Computed values

Within SevenNet-l3i5 (machine-learned potential), GaScSi₂ (P3̄m1) is found to have an enthalpy of formation of -0.33 eV/atom.

Within HSE06+D3, orthorhombic CHN (Imm2) is found to have a me* of 0.93 m_0.

Within r2SCAN meta-GGA, Co3Al4 (I4/mmm) (+0.75% biaxial strain in the (001) plane) (remark: doubtful) is found to have a mean atomic volume of 12.6 Å^3/atom.

Within TM, PtRhMo₂ (Cmmm) is found to have an enthalpy of formation of -0.24 eV/atom.

Within rVV10, SiCl2F3I (Cmce) (remark: without LO-TO splitting) is found to have a highest phonon wavenumber at q = 0 (without LO–TO splitting) of 958 cm⁻¹.

Within r2SCAN meta-GGA, Au₄Pd₃La₂ (Fmmm) is found to have a mean atomic volume of 20.0 Å^3/atom.

In experiments on unstrained FeCo2Ga (Fm-3m), the saturation moment per atom is 1.292 μB. Within r2SCAN meta-GGA, FeCo2Ga (Fm-3m) (-0.8% biaxial strain in the (001) plane) is found to have a net magnetic moment μ of 1.28 μ_B/atom.

RhKCs₂F₆ (Fm3̄m) was studied in DFT-LDA, where its mean atomic volume equals 17.1 Å^3/atom.

C₄H₈CuN₂O₄ (P2₁/c) (at a pressure of 4 GPa) was studied in PBEsol+DMFT, where its highest long-lived on-site d-electron moment in the paramagnetic (PM) phase equals 0.807 Bohr magnetons and its largest unscreened (instantaneous) d-shell local moment equals 0.912 Bohr magnetons.

Within HSE06 hybrid DFT, Cu3AgGa2Al2Te8 (C2) (-0.8% biaxial strain in the (001) plane) is found to have a calculated band gap of 0.97 eV.

Within PBEsol+DMFT, InNi₂Pd (I4̄m2) is found to have a highest long-lived on-site d-electron moment in the paramagnetic (PM) phase of 0.367 Bohr magnetons, a largest unscreened (instantaneous) d-shell local moment of 1.019 Bohr magnetons and a m*/m_band of 2.137.

Within PBEsol+DMFT, GaZnTi (P6₃/mmc) is found to have a highest long-lived on-site d-electron moment in the paramagnetic (PM) phase of 0.137 Bohr magnetons, a largest unscreened (instantaneous) d-shell local moment of 1.696 Bohr magnetons and a m*/m_band of 1.200.